{"compound": "CoLaSi(100)", "space_group": "P4/nmm", "system": "t_film = 8.0 Å", "method": "optB86b-vdW", "work function [eV]": 3.18, "measured": "CoLaSi (P4/nmm): work function 2.7 eV"}
{"compound": "alpha-AgF2", "space_group": "Pbca", "system": "isolated sheet, 2 monolayers", "method": "revPBE+D3(BJ)", "work function [eV]": 6.85}
{"compound": "HfSi(10-10)", "space_group": "P6_3/mmc", "system": "t_film = 6.5 Å", "method": "GGA-PBE", "work function [eV]": 4.47}
{"compound": "PdAu", "space_group": "P4/nmm", "system": "(100) surface, 8.6 Å film", "method": "GGA-PBE", "work function [eV]": 4.99}
{"compound": "SiTi(010)", "space_group": "Cmmm", "system": "t_film = 8.4 Å", "method": "GGA-PBE", "work function [eV]": 3.60}
{"compound": "HfSe4Ti", "system": "isolated sheet", "method": "PBE+SOC", "work function [eV]": 5.31}
{"compound": "AgLi", "system": "(110)-cut slab, t ≈ 11 Å, outermost Li atoms replaced with Zn", "method": "r²SCAN", "work function [eV]": 4.27}
{"compound": "C40 Si2Ta(0001)", "system": "t_film = 13.1 Å", "method": "GGA-PBEsol", "work function [eV]": 4.27, "measured": "Si2Ta (P6222): work function 4.71 eV (298 K)"}
{"compound": "CoSn2(101)", "space_group": "I4/mcm", "system": "t_film = 6.1 Å", "method": "GGA-PBEsol", "work function [eV]": 4.33}
{"compound": "MnSb(11-20)", "space_group": "P6_3/mmc", "system": "t_film = 8.0 Å", "method": "GGA-PBE", "work function [eV]": 4.13}
{"compound": "cubic Si2Sr(001)", "system": "t_film = 4.9 Å", "method": "revPBE", "work function [eV]": 3.17}
{"compound": "NiPtSi2", "system": "(110)-cut slab, t ≈ 9 Å, outermost Ni atoms replaced with Ir", "method": "GGA-PBE", "work function [eV]": 4.92}